Calculated properties

1. TmPO4 (thulium(III) phosphate) [#141]: optB88-vdW lattice constant a 6.832 Å, lattice constant c 5.999 Å; vs experiment: a = 6.829, c = 5.98 Å (diffraction)
2. K3B6O10Br [#160]: vdW-DF2 lattice constant a 10.264 Å, lattice constant c 8.980 Å; vs experiment: a = 10.115, c = 8.859 Å (single crystal)
3. rock-salt titanium(IV) carbide [#225]: revPBE+D3 lattice constant a 4.270 Å; vs experiment: a = 4.319 Å (NaCl type)
4. GdFe3(BO3)4 [R32]: PBE+D3 (remark: D3 may have made this false) lattice constant a 9.610 Å, lattice constant c 7.617 Å; vs experiment: a = 9.52, c = 7.544 Å (297 K, diffraction)
5. KBH4 [P42/nmc]: r2SCAN+rVV10 lattice constant a 4.633 Å, lattice constant c 6.495 Å; vs experiment: a = 4.684, c = 6.571 Å (diffraction)
6. Ta3N5 (tritantalum pentanitride) [#63]: r2SCAN lattice constant a 3.879 Å, lattice constant b 10.260 Å; vs experiment: a = 3.886, b = 10.212, c = 10.262 Å (diffraction, on the paper's own axes)
7. Eu3In2P4 [Pnnm]: BLYP lattice constant a 6.935 Å, lattice constant b 16.223 Å, lattice constant c 4.383 Å; vs experiment: a = 6.699, b = 16.097, c = 4.271 Å (90 K, diffraction, on the paper's own axes)
8. gadolinium gallium garnet (GGG): optB88-vdW lattice constant a 12.471 Å; vs experiment: a = 12.39 Å (garnet)
9. zero-dimensional perovskite Cs4PbBr6 [R-3c]: HSE06 lattice constant a 13.975 Å, lattice constant c 17.479 Å; vs experiment: a = 13.695, c = 17.303 Å (single crystal, single-crystal X-ray diffraction)
10. RuIn3 [P42/mnm]: HSE06 lattice constant a 7.008 Å, lattice constant c 7.269 Å; vs experiment: a = 7.003, c = 7.247 Å (diffraction)
11. RhSb3 (rhodium triantimonide) [#204]: optB86b-vdW lattice constant a 9.322 Å; vs experiment: a = 9.229 Å
12. orthorhombic molybdenum hemicarbide: rev-vdW-DF2 lattice constant a 4.731 Å, lattice constant b 6.044 Å, lattice constant c 5.206 Å; vs experiment: a = 4.737, b = 6.032, c = 5.202 Å (powder XRD, on the paper's own axes)
13. alpha-aluminium oxide hydroxide: B3LYP lattice constant a 9.478 Å, lattice constant b 2.861 Å, lattice constant c 4.454 Å; vs experiment: a = 9.425 Å (Pbnm b is Pnma a, on the paper's own axes)
14. Bi3CsSe5 [#62]: r2SCAN lattice constant a 22.979 Å, lattice constant b 4.183 Å, lattice constant c 12.488 Å; vs experiment: a = 22.74, b = 4.171, c = 12.472 Å (293 K, diffraction, on the paper's own axes)
15. rock-salt CsF [Fm-3m]: r2SCAN+rVV10 lattice constant a 5.949 Å; vs experiment: a = 6.014 Å (NaCl structure, 298 K)
16. La3Te4 [#220]: SCAN lattice constant a 9.692 Å; vs experiment: a = 9.619 Å (diffraction)
17. Bi2SrO6 [#162]: PBE lattice constant a 5.642 Å, lattice constant c 5.444 Å; vs experiment: a = 5.541, c = 5.34 Å (diffraction)
18. Li3N (trilithium nitride) [#191]: HSE06+D3 lattice constant a 3.509 Å, lattice constant c 3.741 Å; vs experiment: a = 3.648, c = 3.875 Å (α)
19. D022 Pd3Ta [#139]: HSE06 lattice constant a 3.889 Å, lattice constant c 7.986 Å; vs experiment: a = 3.89 Å (TiAl3 type (DO22))
20. Nb2Cs3AsSe11 [#9]: RPBE lattice constant a 16.120 Å, lattice constant b 15.184 Å, lattice constant c 10.955 Å, cell angle β 95.41 degrees
21. VAgK2S4 [#70]: rVV10 lattice constant a 5.842 Å, lattice constant b 12.836 Å, lattice constant c 21.898 Å; vs experiment: a = 5.807, b = 12.939, c = 22.296 Å (diffraction, on the paper's own axes)
22. hexagonal lanthanum oxysulphide: r2SCANh lattice constant a 4.054 Å, lattice constant c 6.958 Å; vs experiment: a = 4.051, c = 6.943 Å (A-type rare earth oxide)
23. B1 sodium iodide: BLYP lattice constant a 6.663 Å; vs experiment: a = 6.46 Å (300 K)
24. Ni2B [I4/mcm]: optB86b-vdW lattice constant a 4.951 Å, lattice constant c 4.249 Å; vs experiment: a = 4.993, c = 4.249 Å (CuAl2 type)
25. Al20V2La [#227]: r2SCAN+D3 lattice constant a 14.404 Å; vs experiment: a = 14.622 Å (diffraction)
26. L12 YPd3 [Pm-3m]: r2SCAN0 lattice constant a 4.080 Å; vs experiment: a = 4.076 Å (ordered Cu3Au type)
27. langbeinite-type dithallium dicadmium sulfate: revPBE lattice constant a 10.774 Å; vs experiment: a = 10.374 Å (diffraction)
28. monoclinic WO2 [P21/c]: r2SCAN+D3 lattice constant a 5.549 Å, lattice constant b 4.904 Å, lattice constant c 5.659 Å, cell angle β 120.77 degrees; vs experiment: a = 4.86, c = 2.77 Å (distorted rutile, rutile-type subcell of distorted form, on the paper's own axes)
29. demicheleite-(I) (bismuth thioiodide): HSEsol lattice constant a 8.499 Å, lattice constant b 4.124 Å, lattice constant c 10.382 Å; vs experiment: a = 8.513, b = 4.176, c = 10.262 Å (powder X-ray diffraction, on the paper's own axes)
30. ZrB12 (zirconium dodecaboride) [#225]: HSEsol lattice constant a 7.344 Å; vs experiment: a = 7.408 Å (cubic)
31. hcp elemental magnesium: r2SCAN+rVV10 lattice constant a 3.175 Å, lattice constant c 5.147 Å; vs experiment: a = 3.209, c = 5.209 Å (hcp, 300 K)
32. NiLuSi3 [#65]: rVV10 lattice constant a 3.927 Å, lattice constant b 20.940 Å, lattice constant c 3.921 Å